DFT results

- CaZnC2O6 (space group R-3): PET-OMAD-S (machine-learned potential) G_Hill 38.00 GPa, Hill-averaged Young's modulus 100.9 GPa, maximum zone-centre phonon frequency ω_max of the modelled cell 1398 cm-1, CaCO3–ZnCO3 mixing energy (R-3c endmembers as reference) 0.343 meV per atom, isotropic Poisson ratio (VRH) 0.327, polycrystalline longitudinal sound velocity 6.486 km/s
- C3Hf2Zr (space group #164): DFT (PBEsol) DOS within ~0.2 eV of E_F 0.144 states/eV per atom
- N2NaTa (space group #166), -1.6% isotropic strain within the (11-20) plane: r2SCAN meta-GGA harmonic average of the effective mass of holes over crystal directions 0.361 m_e, elastic strain energy 7.026 meV per atom, mean in-plane stress (negative in compression) -5.925 GPa
- C3TaTi2 (space group #164): SevenNet-0 (machine-learned potential) atomic volume 11 A^3/atom
- BIn2P3 (space group #119): PBE+D3 (remark: doubtful: the gap is so narrow that the bands may be inverted) harmonic average of the effective mass of holes over crystal directions 0.145 m_e
- B2Co2La (space group #139), uniaxially strained by +1% along [001]: DFT (PBEsol) atomic volume 13 A^3/atom
- zinc-blende GaAs (space group F-43m): DFT (PBEsol) lattice parameter along the a axis 5.661 Å, mass density 5.295 g cm⁻³, average nearest-neighbor distance ⟨d_NN⟩ 2.451 Å, shortest bond length from As to its first coordination sphere 2.451 Å, maximum distance from As to its first-shell neighbors 2.451 Å [experimental value: a = 5.65 Å (300 K), density 5.31 g/cm³ (crystalline)]
- rock-salt NaCl (space group Fm-3m), at 2 GPa: DFT (PBEsol) (remark: without LO-TO splitting) highest Γ-point phonon frequency 199 cm-1 [experimental value: NaCl (Fm-3m): highest zone-centre phonon 164 cm⁻¹ (film, far-infrared transmission)]
- WTiC2 (space group P-6m2), on the lattice of WMoC2: DFT (PBEsol) phonon-limited basal-plane resistivity at 300 K 54.34 micro-ohm cm, ρ_ph(300 K) along c 84.35 micro-ohm cm, total EPC strength λ 0.989, electronic mean free path at T = 300 K 1.801 nm
- TiWRuAl (space group F-43m): DFT-LDA atomic volume 14 A^3/atom
- zinc-blende aluminum arsenide (space group #216): DFT (PBEsol) (remark: without LO-TO splitting) highest Γ-point phonon frequency 353 cm-1 [experimental value: highest zone-centre phonon 363 cm⁻¹ (zinc blende, Raman)]
- Al2Ni (space group #164): DFT (PBEsol) DOS within ~0.2 eV of E_F 0.416 states/eV per atom, G_Hill 53.38 GPa, Hill-averaged Young's modulus 139.7 GPa, C11 173.0 GPa, C12 106.1 GPa, C13 60.88 GPa